Computed values

Crystal	Space group	Functional	Remark	Cell volume per atom [A^3/atom]	expt.
Co3RhCu4Al8	Imm2	PET-OMat-S (machine-learned potential)	-	12.8	-
Hf2Pt2AlSb	I-42d, no. 122	PBEsol	-	20.1	-
NiTeO4	Imma, no. 74	PET-OMat-S+D3(BJ) (machine-learned potential)	not the ground state	13.2	-
Pb2GeBr6	C2/m, no. 12	r2SCAN+rVV10	-	33.0	-
Ti3NiAl6	Amm2	MACE-MPA-0 (machine-learned potential)	-	15.3	-
TiWGe2Si2	F222, no. 22	PET-OMAD-S (machine-learned potential)	-	14.3	-
BaAl2Te4	P4/nbm, no. 125	HSE06	-	35.7	volume = 34.77 Å³/atom (diffraction)
MgPb2I6	C2/m	HSE06+D3	-	41.7	-
SrCdAsI	R-3m	rVV10	-	33.1	-
CaCuIn	P-62m	r²SCAN	-	22.0	-
K4NaAt5	R-3m, no. 166	r²SCAN	-	45.8	-
SnPtTe4	P-1	rev-vdW-DF2	-	28.9	-
Zr2NiPt	Pmc21, no. 26	HSE06	-	17.8	-
CaCuAu3Al8	C2/m, no. 12	MACE-MPA-0 (machine-learned potential)	-	17.2	-
KSrSb	P63/mmc	MACE-MPA-0 (machine-learned potential)	-	35.1	-
clausthalite (lead(II) selenide)	-	PBEsol	-	28.4	volume = 28.45 Å³/atom (120 K, diffraction)